Simulation summary

When MnPtSb (space group F-43m) is calculated with PBEsol, the volume is 19 Å³ per atom. Experimentally, MnPtSb (F-43m) has a volume of 19.81 Å³/atom (diffraction). We ran PBEsol on NaZn4Bi2 (space group R-3m) (on the lattice of NaAg4Bi2) and found that its density of states within about 0.2 eV of the Fermi level is 0.345 states/eV per atom. When HfZr3SSe7 (space group P3m1) is calculated with HSE06@PBE, the calculated band gap is 1.0 eV. When Bi3SbS3Te3 (space group R3m) is calculated with LDA, the hole mass (harmonic mean over directions) is 0.191 m_e. We ran PBEsol on ordered Mg0.375Zn0.625O (space group P3m1) (P3m1 order with 25% unlike pairs) and found that its density is 4.633 g/cm³, its mean distance to the nearest neighbour is 1.971 Å, its lattice constant a is 3.254 Å and its lattice constant c is 20.63 Å. When ordered In0.5Ga0.5N (space group P-4m2) (+1% biaxial strain in the (001) plane, other dimensions held) is calculated with PBEsol, the mean distance to the nearest neighbour is 2.028 Å, the shortest distance from N to its first shell of neighbours is 1.987 Å and the longest distance from N to its first shell of neighbours is 2.151 Å. We ran PBEsol on BaGa2 (space group P4/nmm) and found that its elastic constant C33 is 37.67 GPa and its elastic constant C44 is 17.57 GPa. We ran PBEsol+D3(BJ) on MgZnO2 (space group P3m1) (P3m1 order with 17% unlike pairs) (remark: doubtful: it includes the strain energy of another functional's geometry) and found that its energy relative to the P3m1 order with 33% unlike pairs is 2.208 meV/atom. We ran LDA on CrGaS2Br2 (space group Pmm2) (remark: doubtful: it includes the strain energy of another functional's geometry) and found that its formation energy is -0.9 eV per atom. We ran LDA on Cd2PI (space group R3m) and found that its volume is 30 Å³ per atom. We ran r2SCAN on a sheet of GaS (+2.4% biaxial strain in its plane) and found that its ionization energy is 6.4 eV. When HgPbSSe (space group P3m1) is calculated with PET-OMAD-S (machine-learned potential), the elastic constant C11 is 48.08 GPa, the elastic constant C12 is 33.82 GPa, the elastic constant C13 is 36.10 GPa, the elastic constant C33 is 55.18 GPa and the elastic constant C44 is -17.20 GPa. We ran PBE on CdF2 (space group P42/mnm) and found that its density is 5.198 g/cm³, its mean distance to the nearest neighbour is 2.257 Å, its lattice constant a is 5.201 Å, its lattice constant c is 3.552 Å and its mean distance from the Cd site to its 6 nearest neighbours is 2.269 Å. As measured, CdF2 (Fm-3m) has a density of 6.3 g/cm³ (298 K). When Hf2Zr2NbN5 (space group Cm) is calculated with LDA, the formation energy is -2.3 eV per atom. We ran PBEsol on InGa4Al3Sb8 (space group R3m) (at 1 GPa) and found that its lattice constant a is 4.349 Å, its lattice constant c is 85.11 Å, its density is 5.177 g/cm³, its mean distance to the nearest neighbour is 2.647 Å, its shortest distance from Al to its first shell of neighbours is 2.653 Å and its longest distance from Al to its first shell of neighbours is 2.659 Å. We ran LDA on Cs2RbYF6 (space group Fm-3m) and found that its density is 4.447 g/cm³, its mean distance to the nearest neighbour is 2.413 Å, its lattice constant a is 9.389 Å and its mean distance from the Rb site to its 6 nearest neighbours is 2.564 Å. When it is measured, a = 9.625 Å (diffraction). When Ag2Cu3 (space group R-3m) (+3.38% shear strain between [1-100] and [0001]) is calculated with r2SCAN, the mean distance to the nearest neighbour is 2.566 Å, the shortest distance from Ag to its first shell of neighbours is 2.695 Å and the longest distance from Ag to its first shell of neighbours is 3.040 Å. When TiVMnRu (space group P4mm) (on the lattice of TiVMnFe) is calculated with PBEsol, the calculated band gap is 0.0 eV. We ran PBE on GaN (space group P6_3/mmc) (started as P63/mmc) and found that its density is 5.939 g/cm³, its mean distance to the nearest neighbour is 1.919 Å, its lattice constant a is 3.323 Å, its lattice constant c is 4.895 Å and its shortest distance from Ga to another atom is 1.919 Å. Experiment gives GaN (zincblende, wurtzite) a density of 6.1 g/cm³ (300 K). When SiO2 (space group C2) (-2% biaxial strain in the (001) plane) is calculated with PBE, the longest distance from O to its first shell of neighbours is 1.647 Å and the strain normal to the (001) plane is 1.489 %. We ran PBEsol on Hg2STe (space group R3m) and found that its lowest optical phonon at the zone centre (negative if imaginary) is 19.31 cm⁻¹. We ran r2SCAN on K2Hg2PSb (space group P-6m2) (on the lattice of K2Hg2AsSb) and found that its calculated band gap is 0.0 eV. When SbSe3 (space group P4/mmm) (+3.6% shear strain between [001] and [100]) is calculated with PET-OMat-S (machine-learned potential), the energy relative to the unstrained cell is 0.765 meV/atom and the shear stress is 0.280 GPa. When HgGa2Te4 (space group I-4) is calculated with LDA, the electron effective mass is 0.07 electron masses. We ran r²SCAN+D3(BJ) on Ba2CdTeS6 (space group I4/m) (at 4.5 GPa) (remark: doubtful: it relaxed to a cell whose proportions differ from the given one's by over 8%) and found that its volume is 24 Å³ per atom. We ran LDA on ordered PtS0.5Se1.5 (space group P3m1) and found that its density of states within about 0.4 eV of the Fermi level is 0.237 states/eV per atom. We ran PBEsol on TiRuTe (space group F-43m) (on the lattice of TiFeTe) (remark: doubtful) and found that its hole mass (harmonic mean over directions) is 0.626 m_e. When Ge3Hf3N8 (space group P-6) is calculated with MACE-MPA-0 (machine-learned potential), the elastic constant C44 is 22.99 GPa, the Poisson's ratio (Hill average) is 0.388, the longitudinal speed of sound in a polycrystal is 4.350 km/s, the transverse speed of sound in a polycrystal is 1.861 km/s and the elastic Debye temperature is 255.0 K. When ordered Ge0.125Si0.875 (space group R3m) is calculated with LDA, the volume is 20 Å³ per atom. We ran PBEsol on Cu2MnSn (space group Ama2) (remark: not the ground state) and found that its volume is 14 Å³ per atom. Experiment gives Cu2MnSn (Fm-3m) a volume of 14.72 Å³/atom (diffraction). We ran PBE on a sheet of BiSbS3 and found that its electron affinity is 5.2 eV. When TlBiSSe (space group C2/m) is calculated with PBE, the volume is 29 Å³ per atom.